Simulation summary

[r2SCAN meta-GGA] Pd3Ni [P6_3/mmc], (0001) facet, 8.8 Å film: total magnetic moment per atom = 0.5 μB/atom
[r²SCAN+rVV10] alpha-PbBiVO5, neutral bismuth-on-vanadium antisite (Bi_V), 32-atom cell: calculated largest Eg near the Fermi energy = 1.726 eV, calculated electronic gap between occupied and empty levels = 1.726 eV
[DFT-LDA] HfZr3Sb2P2 [P3m1], bromine on the phosphorus site (Br_P) (next to 3 Hf and 3 Zr), 1 in 8: density of states within about 0.4 eV of the Fermi energy = 0.315 states/eV per atom
[HSE06 hybrid DFT] orthorhombic Ba2SiO4 [Pnma], B substituting for Si, 1 in 4: calculated largest Eg near the Fermi energy = 4.141 eV, calculated electronic gap between occupied and empty levels = 1.639 eV, total magnetic moment per cell = 1 μ_B, highest spin moment of any atom = 0.539 μ_B
[HSE06 hybrid DFT] cesium hexachloroselenate(IV) (Cs2SeCl6) [Fm-3m]: volume = 33 Å³ per atom [experimental value: volume = 30.00 Å³/atom (diffraction)]
[HSE06 hybrid DFT] HgZnSSe [P222_1], (110) facet, 12.2 Å film: avg. NN distance rNN = 2.405 Å, separation of the film's two opposite outermost atomic planes = 10.93 Å, minimum interatomic distance = 2.276 Å
[HSE06 hybrid DFT] thortveitite-type scandium pyrosilicate, titanium on the silicon site (Ti_Si), 1 in 8: unit-cell parameter a = 6.472 Å, cell parameter along the b axis = 8.560 Å, cell parameter along the c axis = 4.751 Å, average of the 4 shortest interatomic distances from the doping site = 1.800 Å, per-atom volume change ΔV/V0 = 1.633 %
[SevenNet-0 (machine-learned potential)] ScFeGe [I4/mmm] (remark: doubtful: it relaxed to a cell whose proportions differ from the given one's by over 8%): elastic tensor component C44 = 23.13 GPa, Poisson's ratio (Voigt–Reuss–Hill average) = 0.350, aggregate compressional wave velocity VP = 4.784 km/s, polycrystalline transverse sound velocity = 2.300 km/s, Debye characteristic temperature from elastic data = 304.6 K
[DFT-LDA] ordered Mg0.75Zn0.25O [P-43m], neutral zinc-on-magnesium antisite (Zn_Mg), 32-atom cell, from the pure elements: E_f = 2.2 eV
[r2SCAN meta-GGA] ScPd2Cu [P4/mmm], zinc on the copper site (Zn_Cu), 1 in 8: unit-cell parameter a = 4.032 Å, cell parameter along the c axis = 3.704 Å, average of the 12 shortest interatomic distances from the doping site = 2.792 Å, per-atom volume change ΔV/V0 = 0.752 %
[MACE-MPA-0 (machine-learned potential)] InAl2Sb3 [Cc], (010) facet, 13.3 Å film: E_surf = 0.5 J m-2
[r2SCAN meta-GGA] Hf2WTiO8 [C2], neutral missing oxygen atom (v_O) (next to 1 Hf, 1 Ti and 1 W), 36-atom cell, from the pure elements: E_f = 5.6 eV
[r2SCAN meta-GGA] Mg3Rh2PdIn3 [P-62m], silver on the rhodium site (Ag_Rh), 1 in 6: ΔE_sub = 0.9 eV
[r2SCAN meta-GGA] Pb6Se5 [C2/m]: minimum interatomic distance = 3.037 Å
[HSE12] TiVMo2N4 [P-6m2], (11-20) facet, 4.2 Å film: work function φ = 3.9 eV
[HSE06 hybrid DFT] Rb2PtH6 [Fm-3m], (110) facet, 11.9 Å film: E_surf = 0.2 J m-2
[HISS+SOC] Ga5PAs3Sb [Cm], (010) surface, 6.0 Å film (remark: doubtful: it includes the strain energy of another functional's geometry): E_surf = 0.8 J m-2
[HSE06 hybrid DFT] K3LaF6 [C2/m], (010) facet, 13.3 Å film: ionization potential = 8.7 eV
[HSE06 hybrid DFT] monoclinic NbTe2 [C2/m], Cd substituting for Nb (site 2 of 2), 1 in 9: density of states within about 0.4 eV of the Fermi energy = 0.357 states/eV per atom
[sX-LDA] KYTe2 [R-3m], (10-10) facet, 7.7 Å film: ionization potential = 4.9 eV
[r2SCAN meta-GGA] trirutile Ta2VO6, ruthenium on the vanadium site (Ru_V), 1 in 4 (remark: not the ground state): total magnetic moment per cell = 9 μ_B, highest spin moment of any atom = 2.213 μ_B
[HSE06 hybrid DFT] PbCdS2 [P1]: calculated largest Eg near the Fermi energy = 1.606 eV, calculated electronic gap between occupied and empty levels = 1.606 eV
[r2SCAN meta-GGA] MgPb3SnS5 [R3m], (11-20) facet, 4.0 Å film: conduction band minimum below the vacuum level = 2.8 eV
[revTPSS] CsFeS2O8 [P-3] (remark: not the ground state): highest spin moment of any atom = 4.079 μ_B